Calculated properties

At the PBEsol level, CsMgF3 (Pm-3m) (remark: without LO-TO splitting) shows an ω_max(Γ) of 305 cm^-1. According to MACE-MPA-0 (machine-learned potential), KTiHf2O6 (potassium titanium hafnium oxide) (#225) (remark: without LO-TO splitting) has an ω_max(Γ) of 874 cm^-1. At the GFN1-xTB (tight binding) level, NbWSe4 (P-6m2) (-3.6% biaxial strain in the (0001) plane) (remark: without LO-TO splitting) shows an ω_max(Γ) of 308 cm^-1. At the Stillinger-Weber (force field) level, Hg2SeS (#115) (-1.2% biaxial strain in the (100) plane) (remark: without LO-TO splitting) shows an ω_max(Γ) of 342 cm^-1. According to Stillinger-Weber (force field), HgZnS2 (mercury zinc sulfide) (#160) (at 2 GPa) (remark: without LO-TO splitting) has an ω_max(Γ) of 462 cm^-1. According to PBEsol, Cs2PdF6 (Fm-3m) (remark: without LO-TO splitting) has an ω_max(Γ) of 586 cm^-1. According to r²SCAN, anti-NiAs-type NbN (remark: without LO-TO splitting) has an ω_max(Γ) of 664 cm^-1. According to Stillinger-Weber (force field), Zn3STe2 (#156) (remark: without LO-TO splitting) has an ω_max(Γ) of 409 cm^-1. According to PBEsol, dhcp Pd (P63/mmc) (remark: without LO-TO splitting) has an ω_max(Γ) of 229 cm^-1. At the PET-OMat-S (machine-learned potential) level, GeSiO4 (#65) (+2% uniaxial strain along [001], other dimensions held) (remark: without LO-TO splitting) shows an ω_max(Γ) of 817 cm^-1. When NiCo2S4 (Fd-3m) is measured, the highest zone-centre phonon is 373 cm⁻¹ (nanostructure, Raman in argon). According to PET-OMat-S (machine-learned potential), NiCo2S4 (nickel cobalt sulfide) (#12) (remark: without LO-TO splitting) has an ω_max(Γ) of 374 cm^-1. According to PET-OMat-S (machine-learned potential), Y3Sc2GaN6 (yttrium scandium gallium nitride) (#156) (remark: without LO-TO splitting) has an ω_max(Γ) of 594 cm^-1.